Simulation summary

* Li3VSe2Te2 [Cmm2], on the lattice of Li3NbSe2Te2: HSE06 hybrid DFT (remark: without LO-TO splitting) maximum zone-center phonon frequency (no LO-TO splitting) 416 cm⁻¹
* Ba2CdH6 [Fm-3m]: r2SCAN meta-GGA (remark: without LO-TO splitting) maximum zone-center phonon frequency (no LO-TO splitting) 1236 cm⁻¹
* rock-salt GaTe [Fm-3m], -3% uniaxial strain along [111]: PET-OMat-S (machine-learned potential) (remark: without LO-TO splitting) maximum zone-center phonon frequency (no LO-TO splitting) 81 cm⁻¹; vs lab value: unstrained GaTe (monoclinic, C2/m): highest zone-centre phonon = 283.8 cm⁻¹ (angle-resolved polarized Raman)
* Cs2NaAsBr2Cl4 [I4/mmm]: DFT (PBEsol) (remark: without LO-TO splitting) maximum zone-center phonon frequency (no LO-TO splitting) 257 cm⁻¹
* MgCdZn2Se2S2 [C2]: r2SCAN meta-GGA (remark: without LO-TO splitting) maximum zone-center phonon frequency (no LO-TO splitting) 354 cm⁻¹
* YLu3Zr2P6 [Amm2], +1.5% (010) biaxial strain: r2SCAN meta-GGA (remark: without LO-TO splitting) maximum zone-center phonon frequency (no LO-TO splitting) 350 cm⁻¹
* Sr2LuWO6 [C2/m], under +6.75% shear between [100] and [010]: r2SCAN meta-GGA (remark: without LO-TO splitting) maximum zone-center phonon frequency (no LO-TO splitting) 810 cm⁻¹
* AgHg2GaTe4 [I-42m]: DFT (PBEsol) (remark: without LO-TO splitting) maximum zone-center phonon frequency (no LO-TO splitting) 192 cm⁻¹
* VCr2 [Fd-3m]: HSE06 hybrid DFT (remark: without LO-TO splitting) maximum zone-center phonon frequency (no LO-TO splitting) 474 cm⁻¹
* PbZn3Hg2S5Se [Cm]: DFT (PBEsol) (remark: without LO-TO splitting) maximum zone-center phonon frequency (no LO-TO splitting) 334 cm⁻¹
* Cu2AgAlS4 [I-42m]: DFT (PBEsol) (remark: without LO-TO splitting) maximum zone-center phonon frequency (no LO-TO splitting) 440 cm⁻¹
* Ca4La4IrRu [I4/mmm], -1% biaxial strain in the (001) plane: r2SCAN meta-GGA (remark: without LO-TO splitting) maximum zone-center phonon frequency (no LO-TO splitting) 208 cm⁻¹
* Cu2GaFeTe4 [I-4]: MACE-MPA-0 (machine-learned potential) (remark: without LO-TO splitting) maximum zone-center phonon frequency (no LO-TO splitting) 207 cm⁻¹
* SrAl2GaGe [Imm2]: PET-MAD-S 1.6 (machine-learned potential) (remark: without LO-TO splitting) maximum zone-center phonon frequency (no LO-TO splitting) 318 cm⁻¹
* Ag2SbOF5 [Imm2]: SevenNet-l3i5 (machine-learned potential) (remark: without LO-TO splitting) maximum zone-center phonon frequency (no LO-TO splitting) 700 cm⁻¹
* TaNi2Sn [Fm-3m]: r2SCAN meta-GGA (remark: without LO-TO splitting) maximum zone-center phonon frequency (no LO-TO splitting) 186 cm⁻¹